| Formula | Symmetry | Case | Method | Remark | Result | lab value |
|---|---|---|---|---|---|---|
| Pd8InSb2 | C2/m | (100) surface, slab: large | learned potential, on a structure that it relaxed and DFT didn't | - | OH adsorption energy from a machine learning potential (structure relaxed with that potential, not DFT) 0.54 eV; OOH adsorption energy from a machine learning potential (structure relaxed with that potential, not DFT) 4.13 eV; OCH3 adsorption energy from a machine learning potential (structure relaxed with that potential, not DFT) 0.35 eV | - |
| ordered Hf0.75Ti0.25O2 | I-42m | - | G0W0 with the Bethe-Salpeter equation (from r2SCAN) | - | energy of the lowest-lying direct excitonic state at the G₀W₀+BSE level 4.93 eV; calculated binding energy of the exciton associated with the optical gap 0.87 eV | - |
| Li2CdTiO4 | I-42m | - | HSE06 | - | net magnetization 0.00 μB/atom | - |
| calcite LuBO3 | R-3c | carriers: holes | HSE06 with spin-orbit coupling where it matters, at 300 K | - | HSE06 hole DOS mass 3.93 mₑ | - |
| Co3O4 | Fd-3m | - | r2SCAN+U | - | bulk elastic modulus 220 GPa | bulk modulus 190 GPa |
| ErMn2O5 (erbium manganese oxide) | Pbam | - | HSE06 | - | crystallographic density Dx 6.95 g/cm^3; energy relative to the most stable decomposition products -47 meV/atom | density 6.81 g/cm³ (X-ray) |
| galaxite (Al2MnO4) | - | - | r2SCAN | - | net magnetization 0.00 μB/atom | - |
| rocksaline WMgN2 | - | - | HSE06 | - | calculated smallest direct gap 2.41 eV | - |
| Mo2RuB2 (molybdenum ruthenium boride) | Pnnm | (021) slab | r2SCAN | - | surface energy per unit area 3.18 J/m² | - |
| Sc5As4Se (105) surface | Immm | - | r2SCAN+rVV10 | - | surface energy per unit area 0.87 J/m² | - |
| Ca-Lu-Co compound CaLu2Co9 | R-3m | (11-26) slab | r2SCAN | - | surface energy per unit area 1.79 J/m² | - |
| SrHfSb2 (strontium hafnium antimonide) | R-3m | - | r2SCAN+rVV10 | - | net magnetization 0.00 μB/atom | - |
| Sr16CuNi15O48 (strontium copper nickel oxide) | P-1 | - | r2SCAN+U | - | V/N 12.0 Å³/atom | - |
| La-Hf-Mo-Ir compound La8Hf15MoIr16 | P-4m2 | spin-restricted | r2SCAN | - | V/N 22.2 Å³/atom | - |
| Al3BN4 | Cm | - | HSE06 | - | calculated band gap Eg 5.29 eV | - |
| La2ZnO4 | Cmce | - | r2SCAN | - | crystallographic density Dx 6.88 g/cm^3; energy relative to the most stable decomposition products 57 meV/atom; cohesive energy (E_coh) 6.00 eV/atom | - |
| BaSnO3 (barium tin oxide) | R-3 | - | HSE06 | - | E_form -2.17 eV/atom | - |
| YbAu2In4 | P21/m | - | r2SCAN+rVV10 | - | V/N 22.4 Å³/atom | volume 22.67 Å³/atom (293 K, diffraction) |
| Zr5TiN6 | Cmcm | (310) surface | r2SCAN | - | electron work function 3.06 eV | - |
| normal spinel Ga2MgO4 | - | - | r2SCAN | - | crystallographic density Dx 5.20 g/cm^3; energy relative to the most stable decomposition products 21 meV/atom; cohesive energy (E_coh) 5.03 eV/atom | density 5.33 g/cm³ (inverse spinel) |
| SrNi3Ge2 (strontium nickel germanide) | P6_3/mmc | - | r2SCAN | - | average energy of a set of vacancies 1.41 eV | - |
| Y12Co5Ga | Immm | - | r2SCAN | - | crystallographic density Dx 5.40 g/cm^3; energy relative to the most stable decomposition products 8 meV/atom; cohesive energy (E_coh) 4.37 eV/atom; D(EF) 0.63 per eV per atom | - |
| Li-Mg compound Li4Mg | R-3m | - | r2SCAN+rVV10 | - | crystallographic density Dx 0.82 g/cm^3; energy relative to the most stable decomposition products 10 meV/atom; cohesive energy (E_coh) 1.67 eV/atom; D(EF) 0.39 per eV per atom | - |
| Ga2CuAsS2 (001) surface | I-4m2 | - | r2SCAN | on (001), C next to Cu, H to S | r2SCAN final-state (FS) energy of CH4 split into neighbouring adsorbates 2.01 eV | - |